Compound	Space group	Case	Functional	Volume [Å³ per atom]	expt.
wurtzite MgO	-	(11-20) biaxial strain, ε = +1.5%	rigid-ion Morse (force field)	12.2	unstrained MgO (Fm-3m): volume = 9.34 Å³/atom (diffraction)
PbSrZr2O6	P4/mmm	-	DFT (LDA)	13.9	-